Simulation summary

GaCuPd4As (P4/mmm) | r2SCAN+SOC (remark: doubtful) | electronic DOS in a window of about ±0.2 eV centered on the Fermi energy 0.473 states/eV per atom
AlInO2 (I4mm), +2% uniaxial strain along [110], other dimensions held | PBEsol | low-frequency dielectric constant 10
CuAu-ordered copper aluminum selenide, under uniaxial strain of +1.6% in the [110] direction | PET-MAD-S 1.6+D3(BJ) (machine-learned potential) | average volume per atom 21 Å³ per atom; vs experiment: unstrained CuAlSe2 (I-42d): volume 21.54 Å³/atom (diffraction)
TiLaBN (P4/nmm) | PBEsol | electronic DOS in a window of about ±0.2 eV centered on the Fermi energy 0.867 states/eV per atom | spin polarization near EF -2.86 % | G_VRH 64.13 GPa | VRH-averaged elastic modulus E 165.1 GPa | elastic constant C11 194.1 GPa | elastic constant C12 118.1 GPa
Cd2Zn3Se3TeS (Cm) | GLLB-SC | computed direct gap Eg,dir 1.140 eV
AlCuSr2 (R3m), same cell size and shape as Sr2PtAl | HSE06 | min. optical phonon freq. at Γ (imag. as negative) 66.14 cm-1
Al3SbAs2 (I-4m2) | TASK | hole effective mass (harmonic mean over directions) 0.283 mₑ
Cu2Ti3 (I4/mmm) | optPBE-vdW | formation energy -0.1 eV/atom